{"formula": "uranium borocarbide (UBC)", "sg": "Cmcm, orthorhombic", "xc": "DFT (PBEsol)", "average volume per atom [Å^3/atom]": 11.5}
{"formula": "Mn5Co6In", "sg": "Cmmm, orthorhombic", "xc": "SevenNet-l3i5 (machine-learned potential)", "average volume per atom [Å^3/atom]": 12.5}
{"formula": "MgCd2Zn2O5", "sg": "P1, triclinic", "case": "-3% equibiaxial strain in (001)", "xc": "DFT (PBEsol)", "remark": "doubtful: it relaxed to a cell whose proportions differ from the given one's by over 8%", "average volume per atom [Å^3/atom]": 13.2}
{"formula": "Ti4VIn3", "sg": "I4/mmm, tetragonal", "case": "under uniaxial strain of +3% in the [100] direction", "xc": "r²SCAN+SOC", "average volume per atom [Å^3/atom]": 18.0}
{"formula": "thortveitite (Sc2Si2O7)", "sg": "C2/m", "experimental value": "volume 11.47 Å³/atom (diffraction)", "xc": "DFT-LDA", "average volume per atom [Å^3/atom]": 11.1}
{"formula": "Ga8Te3Se5", "sg": "P3m1", "case": "+1.5% biaxial strain in the (0001) plane", "xc": "rev-vdW-DF2", "average volume per atom [Å^3/atom]": 27.7}
{"formula": "Zr4Co3NiSi4", "sg": "I-42m", "case": "+1.5% biaxial strain in the (001) plane", "xc": "DFT (PBEsol)", "average volume per atom [Å^3/atom]": 16.2}
{"formula": "rhombohedral lanthanum aluminate", "sg": "R-3c, rhombohedral", "case": "+2% equibiaxial strain in (10-10)", "experimental value": "unstrained LaAlO3 (R-3c): volume 11.05 Å³/atom (diffraction)", "xc": "hybrid DFT (HSE06)", "average volume per atom [Å^3/atom]": 11.1}
{"formula": "Zr6Co4AgAu", "sg": "I4/mmm, tetragonal", "case": "under uniaxial strain of -0.5% in the [001] direction", "xc": "hybrid DFT (HSE06)", "average volume per atom [Å^3/atom]": 17.1}
{"formula": "AlYCu2", "sg": "Fm-3m", "xc": "PET-OMAD-S (machine-learned potential)", "average volume per atom [Å^3/atom]": 16.2}
{"formula": "In6AlSb3As4", "sg": "R3m, rhombohedral", "xc": "DFT (r2SCAN)", "average volume per atom [Å^3/atom]": 24.6}
{"formula": "Rb2CaMgSb2", "sg": "P-4m2", "case": "-0.5% uniaxial strain along [001]", "xc": "hybrid DFT (HSE06)", "average volume per atom [Å^3/atom]": 37.4}
{"formula": "HI", "sg": "Pnma", "experimental value": "HI (C2/c): volume 28.91 Å³/atom (diffraction)", "xc": "PET-OMat-S+D3(BJ) (machine-learned potential)", "average volume per atom [Å^3/atom]": 27.2}
{"formula": "osmium tetrachloride (OsCl4)", "sg": "Cmmm, orthorhombic", "case": "+2% equibiaxial strain in (001)", "xc": "HSE06+D3", "average volume per atom [Å^3/atom]": 26.2}
{"formula": "NbNi8", "sg": "I4/mmm, tetragonal", "xc": "SevenNet-0 (machine-learned potential)", "average volume per atom [Å^3/atom]": 11.4}
{"formula": "Mn2B", "sg": "I4/mcm", "case": "at 6 GPa", "experimental value": "Mn2B (I4/mcm) at ambient pressure: volume 9.29 Å³/atom (diffraction)", "xc": "DFT (PBEsol)", "average volume per atom [Å^3/atom]": 8.4}
{"formula": "tungsten phosphide (WP)", "sg": "Fm-3m, cubic", "experimental value": "WP (Pnma): volume 14.39 Å³/atom (diffraction)", "xc": "DFT (PBEsol)", "average volume per atom [Å^3/atom]": 14.9}
{"formula": "tungsten trioxide (WO3)", "sg": "Pm-3m, cubic", "experimental value": "WO3 (P21/c): volume 13.22 Å³/atom (diffraction)", "xc": "hybrid DFT (HSE06)", "average volume per atom [Å^3/atom]": 13.6}
{"formula": "potassium lead tribromide (KPbBr3)", "sg": "R-3c, rhombohedral", "xc": "mBEEF", "average volume per atom [Å^3/atom]": 38.6}
{"formula": "Ni5GaP", "sg": "P4/mmm, tetragonal", "case": "-1% equibiaxial strain in (100)", "xc": "hybrid DFT (HSE06)", "average volume per atom [Å^3/atom]": 11.1}
{"formula": "Zn2SnGeAs4", "sg": "Aem2", "xc": "PET-OMat-S (machine-learned potential)", "average volume per atom [Å^3/atom]": 25.1}
{"formula": "In2Au4SbP", "sg": "I4/mmm, tetragonal", "xc": "SCAN+rVV10", "average volume per atom [Å^3/atom]": 20.8}
{"formula": "Y2AlSi", "sg": "Amm2, orthorhombic", "xc": "optB86b-vdW", "average volume per atom [Å^3/atom]": 23.1}
{"formula": "Zn3CdGe4As6Sb2", "sg": "P1", "xc": "DFT (r2SCAN)", "average volume per atom [Å^3/atom]": 24.7}